RbLaS₂ (R-3m)
functional: GW (G0W0 from r²SCAN)
calculated largest gap near E_F: 4.471 eV
calculated E_LUMO − E_HOMO: 4.471 eV
experiment: RbLaS2 (R-3m): band gap = 3.84 eV (doped, band edge in photoluminescence excitation)

ScZrZn2 (P4/mmm), (110) surface, 9.2 Å film
functional: r²SCAN+SOC
density of states within about 0.2 eV of the Fermi energy: 0.832 states/eV per atom

NbCrN (P4/nmm), W_{Cr} defect, sublattice concentration 1/8
functional: r²SCAN+rVV10
density of states within about 0.4 eV of the Fermi energy: 0.356 states/eV per atom

MoIr₂ (Pnma), (100) slab, 7.1 Å thin film
functional: HSEsol
density of states within about 0.2 eV of the Fermi energy: 0.768 states/eV per atom

Zr4WGe3 (I4/mcm)
functional: PET-OMat-S (machine-learned potential)
bulk modulus B_0: 141 GPa

TaAu₅ (P4/mmm)
functional: EAM (force field)
remark: doubtful: it relaxed to a cell whose proportions differ from the given one's by over 8%
elastic stiffness c11: 232.3 GPa
elastic stiffness c12: 99.74 GPa
elastic stiffness c13: 141.2 GPa
elastic stiffness c33: 170.9 GPa
elastic stiffness c44: 35.00 GPa

SrAu2SiSe4 (I222), (010) surface, 15.4 Å film
functional: DFT-PBEsol
surface energy: 0.34 J m⁻²

Sr₈S₂TeSe₅ (Immm)
functional: rMS-RPBEl
remark: doubtful: it includes the strain energy of another functional's geometry
ΔE_f: -2.04 eV atom⁻¹

CaFeCoC₂ (I-4m2), (100) slab, 10.2 Å thin film
functional: DFT-PBEsol
WF: 4.31 eV

HfZr2Cu (P4/mmm), (110) surface, 8.9 Å film
functional: DFT-r2SCAN
density of states within about 0.2 eV of the Fermi energy: 1.191 states/eV per atom

Hf₆TiN₇ (I4/mmm)
functional: DFT (LDA)
remark: doubtful: it includes the strain energy of another functional's geometry
ΔE_f: -2.18 eV atom⁻¹

ordered In₀.₂Al₀.₈P (I-4)
functional: AM05
remark: doubtful: it includes the strain energy of another functional's geometry
ΔE_f: -0.46 eV atom⁻¹